First-principles data

Calculations on orthorhombic Fe2 Mn1 Pd4 Pt5 in Pmm2, No. 25 with SevenNet-l3i5 (machine-learned potential) yield a minimum optical phonon frequency ω<sub>min</sub> at the Γ point (imaginary modes negative) of 64.05 cm^-1. Experimentally, unstrained BaTiO3 (P4mm) has an electronic permittivity of 5.76 (approximate, square of visible refractive index 2.4) and a refractive index of 2.4 (average index). With DFT (PBEsol), we obtain for tetragonal BaTiO<sub>3</sub> (ε<sub>biax</sub> = +1% in the (100) plane) a minimum optical phonon frequency ω<sub>min</sub> at the Γ point (imaginary modes negative) of -166.1 cm^-1, a relative permittivity ε<sub>r</sub> (electronic contribution, averaged over directions) of 6.100 and a n<sub>avg</sub> (long-wavelength limit, mean over directions) of 2.470. In the lab, AlP (F-43m) at ambient pressure shows an electronic permittivity of 7.54. Calculations on wurtzite AlP (pressurized to 0.5 GPa) with r2SCAN+D3(BJ) yield a minimum optical phonon frequency ω<sub>min</sub> at the Γ point (imaginary modes negative) of 109.2 cm^-1 and a relative permittivity ε<sub>r</sub> (electronic contribution, averaged over directions) of 7.370. Calculations on tetragonal Hf1 Nb1 O4 in P-4m2, No. 115 with MACE-MPA-0 (machine-learned potential) yield a minimum optical phonon frequency ω<sub>min</sub> at the Γ point (imaginary modes negative) of 60.39 cm^-1. With MACE-MPA-0 (machine-learned potential), we obtain for a sheet of Bi1 Sb1 Se2 Te1 (in-plane ε<sub>xx</sub> = ε<sub>yy</sub> = +1%) a minimum optical phonon frequency ω<sub>min</sub> at the Γ point (imaginary modes negative) of 42.89 cm^-1. With PET-OMat-S (machine-learned potential), we obtain for tetragonal Mg3 S2 Se1 in I4/mmm, No. 139 a minimum optical phonon frequency ω<sub>min</sub> at the Γ point (imaginary modes negative) of 91.75 cm^-1. With DFT (PBEsol), we obtain for tetragonal Ir1 La1 Si3 in I4mm, No. 107 ((110) biaxial strain, ε<sub>∥</sub> = -2.25%, ε<sub>⊥</sub> = 0) a minimum optical phonon frequency ω<sub>min</sub> at the Γ point (imaginary modes negative) of 118.9 cm^-1. With MEAM (force field), we obtain for tetragonal Fe1 Mn2 Ni1 in P4/mmm, No. 123 a minimum optical phonon frequency ω<sub>min</sub> at the Γ point (imaginary modes negative) of 179.3 cm^-1. With SevenNet-0 (machine-learned potential), we obtain for rhombohedral Ga1 Li1 O6 Sn2 in R3, No. 146 a minimum optical phonon frequency ω<sub>min</sub> at the Γ point (imaginary modes negative) of 132.5 cm^-1. Calculations on cubic TiS<sub>2</sub> in Fd-3m, No. 227 ((001) biaxial strain, ε<sub>∥</sub> = +2.25%, ε<sub>⊥</sub> = 0) with GFN1-xTB (tight binding) yield a minimum optical phonon frequency ω<sub>min</sub> at the Γ point (imaginary modes negative) of -43.24 cm^-1. With MACE-MPA-0 (machine-learned potential), we obtain for V2TaMoP4 in P-6m2 a minimum optical phonon frequency ω<sub>min</sub> at the Γ point (imaginary modes negative) of 57.83 cm^-1. Calculations on trigonal Al1 Ga1 In1 Sb3 in P3m1, No. 156 (ε<sub>biax</sub> = +1% in the (0001) plane) with PET-OMat-S (machine-learned potential) yield a minimum optical phonon frequency ω<sub>min</sub> at the Γ point (imaginary modes negative) of 33.09 cm^-1. Calculations on trigonal C1 N3 Ru1 W3 in P3m1, No. 156 with SevenNet-l3i5 (machine-learned potential) yield a minimum optical phonon frequency ω<sub>min</sub> at the Γ point (imaginary modes negative) of -34.89 cm^-1. Calculations on defect chalcopyrite HgAl2Se4 in I-4 (+3% biaxial strain in the (110) plane, other dimensions held) with DFT (PBEsol) yield a minimum optical phonon frequency ω<sub>min</sub> at the Γ point (imaginary modes negative) of 47.09 cm^-1. With DFT (PBEsol), we obtain for PbSn4S5 in I4/mmm a minimum optical phonon frequency ω<sub>min</sub> at the Γ point (imaginary modes negative) of 27.47 cm^-1. With MACE-MPA-0 (machine-learned potential), we obtain for O3-type NaCrO<sub>2</sub> (remark: not the ground state) a minimum optical phonon frequency ω<sub>min</sub> at the Γ point (imaginary modes negative) of 172.3 cm^-1. Calculations on K4Br3Cl in Im-3m with DFT (PBEsol) yield a minimum optical phonon frequency ω<sub>min</sub> at the Γ point (imaginary modes negative) of 31.80 cm^-1, a relative permittivity ε<sub>r</sub> (electronic contribution, averaged over directions) of 2.898, a n<sub>avg</sub> (long-wavelength limit, mean over directions) of 1.702 and a birefringence n<sub>∥</sub> − n<sub>⊥</sub> relative to the optic axis of 0.000. With DFT (PBEsol), we obtain for orthorhombic ordered In<sub>0.5</sub>Ga<sub>0.5</sub>As<sub>0.5</sub>Sb<sub>0.5</sub> in Pmm2, No. 25 (cell parameters taken from InAlAsSb) a minimum optical phonon frequency ω<sub>min</sub> at the Γ point (imaginary modes negative) of 46.96 cm^-1. Calculations on hexagonal Hf1 N2 Nb1 in P-6m2, No. 187 with PET-OMat-S (machine-learned potential) yield a minimum optical phonon frequency ω<sub>min</sub> at the Γ point (imaginary modes negative) of 139.4 cm^-1. Calculations on hexagonal Ga2 Nb1 in P6/mmm, No. 191 with DFT (r2SCAN) yield a minimum optical phonon frequency ω<sub>min</sub> at the Γ point (imaginary modes negative) of 82.08 cm^-1. With PET-OMAD-S (machine-learned potential), we obtain for TaNb5N6 in Cm a minimum optical phonon frequency ω<sub>min</sub> at the Γ point (imaginary modes negative) of 146.8 cm^-1. Calculations on tetragonal B2 N1 P1 in P-4m2, No. 115 (ε<sub>biax</sub> = -1.6% in the (001) plane) with PBE+D3 yield a minimum optical phonon frequency ω<sub>min</sub> at the Γ point (imaginary modes negative) of 419.3 cm^-1. Calculations on beta-Sn in I4<sub>1</sub>/amd, No. 141 with PET-OMAD-S (machine-learned potential) yield a minimum optical phonon frequency ω<sub>min</sub> at the Γ point (imaginary modes negative) of 40.87 cm^-1. Experiment gives SrFCl (P4/nmm) an electronic permittivity of 2.71 (in the basal plane) and a refractive index of 1.627 (tetragonal, at 589 nm, along c). With DFT (PBE), we obtain for PbFCl-type SrFCl a minimum optical phonon frequency ω<sub>min</sub> at the Γ point (imaginary modes negative) of 98.86 cm^-1, a relative permittivity ε<sub>r</sub> (electronic contribution, averaged over directions) of 2.863, a n<sub>avg</sub> (long-wavelength limit, mean over directions) of 1.692 and a birefringence n<sub>∥</sub> − n<sub>⊥</sub> relative to the optic axis of -0.018. With SevenNet-0 (machine-learned potential), we obtain for orthorhombic C2 Ge2 Ta1 Zr3 in Cmm2, No. 35 a minimum optical phonon frequency ω<sub>min</sub> at the Γ point (imaginary modes negative) of -45.07 cm^-1. With rev-vdW-DF2, we obtain for κ-Co<sub>3</sub>AlC in Pm-3m, No. 221 a minimum optical phonon frequency ω<sub>min</sub> at the Γ point (imaginary modes negative) of 178.3 cm^-1. With DFT (PBEsol), we obtain for RbYS2 in R-3m (-1% biaxial strain in the (11-20) plane) a minimum optical phonon frequency ω<sub>min</sub> at the Γ point (imaginary modes negative) of 81.50 cm^-1. Calculations on tetragonal ordered In<sub>0.5</sub>Ga<sub>0.5</sub>N in P-4m2, No. 115 with DFT (LDA) yield a minimum optical phonon frequency ω<sub>min</sub> at the Γ point (imaginary modes negative) of 149.6 cm^-1. Calculations on monoclinic ordered Sc<sub>0.4</sub>In<sub>0.4</sub>Al<sub>0.2</sub>N in Cm, No. 8 with PET-OMat-S+D3(BJ) (machine-learned potential) yield a minimum optical phonon frequency ω<sub>min</sub> at the Γ point (imaginary modes negative) of 123.5 cm^-1. With DFT (PBEsol), we obtain for B2 YRh in Pm-3m, No. 221 ([001] axis strained uniaxially by -1.5%) a minimum optical phonon frequency ω<sub>min</sub> at the Γ point (imaginary modes negative) of 144.9 cm^-1. With MACE-MPA-0 (machine-learned potential), we obtain for ScBSb2 in Cm a minimum optical phonon frequency ω<sub>min</sub> at the Γ point (imaginary modes negative) of 40.93 cm^-1. Experiment gives unstrained TeO2 (P41212) a refractive index of 2.35. Experiment gives unstrained TeO2 (alpha, tetragonal paratellurite, P41212) an electronic permittivity of 5.38 (single crystal, along c, 300 K, FT-IR reflectance). Calculations on alpha-TeO2 in P41212 (-3.6% uniaxial strain along [110], other dimensions held) with DFT (PBEsol) yield a minimum optical phonon frequency ω<sub>min</sub> at the Γ point (imaginary modes negative) of 56.99 cm^-1, a relative permittivity ε<sub>r</sub> (electronic contribution, averaged over directions) of 6.326 and a n<sub>avg</sub> (long-wavelength limit, mean over directions) of 2.515.